ordered Zr0.5Ti0.5 [No. 164]; PET-OMAD-S (machine-learned potential); cell volume per atom 19.6 A^3/atom
ordered W0.375Mo0.625N [No. 8], +1.5% uniaxial deformation along [001]; DFT (PBE); cell volume per atom 10.3 A^3/atom
ordered ScIn0.5Ga0.5O3 [No. 146], -2% uniaxial deformation along [0001]; DFT (PBEsol); cell volume per atom 11.2 A^3/atom
Ba2SrPBi [No. 123]; DFT-LDA; cell volume per atom 36.4 A^3/atom
MgCu2O4 [No. 141]; DFT (PBE); cell volume per atom 12.0 A^3/atom
rhombohedral Sb [No. 166], -2.4% (0001) biaxial strain; PET-OMat-S (machine-learned potential); cell volume per atom 31.3 A^3/atom; vs experiment: unstrained Sb (R-3m): volume = 30.20 Å³/atom (diffraction)
delta-MgB2H8; DFT (PBEsol); cell volume per atom 8.4 A^3/atom
CrFeCoCd [No. 216]; DFT-LDA; cell volume per atom 13.0 A^3/atom
KLaHf2O6 [No. 123]; revPBE; cell volume per atom 14.4 A^3/atom
ordered Hf0.75Zr0.25O2 [No. 111], +1% (001) biaxial strain; PET-MAD-S 1.6 (machine-learned potential); cell volume per atom 11.3 A^3/atom
C15 TaV2, +2% uniaxial deformation along [001]; AM05; cell volume per atom 14.7 A^3/atom; vs experiment: unstrained TaV2 (Fd-3m): volume = 15.29 Å³/atom (diffraction)
Zr4MoNi [No. 216]; DFT (PBE); cell volume per atom 19.9 A^3/atom
Zr4CN2 [No. 139], +3% uniaxial deformation along [110]; DFT (PBEsol); cell volume per atom 14.0 A^3/atom
wurtzite ZnTe [P63mc]; DFT (PBEsol); cell volume per atom 28.5 A^3/atom; vs experiment: volume = 27.59 Å³/atom (diffraction)
ordered Mg0.5Zn0.5O [No. 26], -1.6% uniaxial deformation along [100]; r2SCAN meta-GGA; cell volume per atom 11.8 A^3/atom
Mn2Fe3Ni3 [Pmm2]; MEAM (force field); cell volume per atom 11.7 A^3/atom